Simulation summary

* FeNbCl6 (P1): r2SCAN+U volume 26.3 Å³ per atom
* MgZrPt2Sb2 (P-4m2): optB86b-vdW volume 21.5 Å³ per atom
* Ag2AuSbTe3 (Cc): r2SCAN+rVV10 volume 28.0 Å³ per atom
* CuFeF6 (R-3): GGA-PBE volume 13.6 Å³ per atom
* Ag3HgVO4 (P1): r²SCAN volume 15.4 Å³ per atom
* lutetium(III) oxide (Lu2O3) (Pmma): GGA-PBE volume 14.3 Å³ per atom [measured: Lu2O3 (I213): volume 14.02 Å³/atom (diffraction)]
* Ca2MnWO6 (P21/c): HSE volume 12.0 Å³ per atom
* Rb2PdAs2 (Cmcm): r²SCAN volume 31.0 Å³ per atom
* Li2YScO4 (Pmc21): r²SCAN volume 11.3 Å³ per atom
* MnScSb2O6 (P-1): r2SCAN+rVV10 volume 15.4 Å³ per atom
* FeSbOF6 (Cc): r2SCAN+U volume 15.2 Å³ per atom
* CaMgZnAs2 (P3m1): r²SCAN volume 22.0 Å³ per atom
* ilmenite sodium metaantimonate: GGA-PBE volume 13.6 Å³ per atom [measured: volume 12.92 Å³/atom (diffraction)]
* ScNi2As (P63/mmc): r²SCAN volume 14.0 Å³ per atom
* lutetium orthotantalate (LuTaO4) (P21): r2SCANh volume 11.1 Å³ per atom [measured: LuTaO4 (P2/c): volume 11.92 Å³/atom (diffraction)]
* B2 iron rhodium (Pm-3m): GGA-PBE volume 13.4 Å³ per atom [measured: volume 13.41 Å³/atom (diffraction)]
* GdCo4B4 (P42/nmc): GGA-PBE volume 9.8 Å³ per atom
* CaLa6Zr6F44 (R3): PBE0 volume 19.8 Å³ per atom
* RbAuTeO6 (Imma): r²SCAN volume 14.5 Å³ per atom
* CeMgAg2 (Fm-3m): GGA-PBE volume 23.0 Å³ per atom
* Ta4Fe7Si6 (Im-3m): GGA-PBE volume 12.8 Å³ per atom
* Li8Ni2Rh5B4 (Amm2): r²SCAN volume 11.4 Å³ per atom
* ZrSiSb (Cmcm): r²SCAN volume 20.7 Å³ per atom
* Sb2O3 (I41cd): r2SCAN+rVV10 volume 21.4 Å³ per atom [measured: Sb2O3 (Fd-3m): volume 17.10 Å³/atom (diffraction)]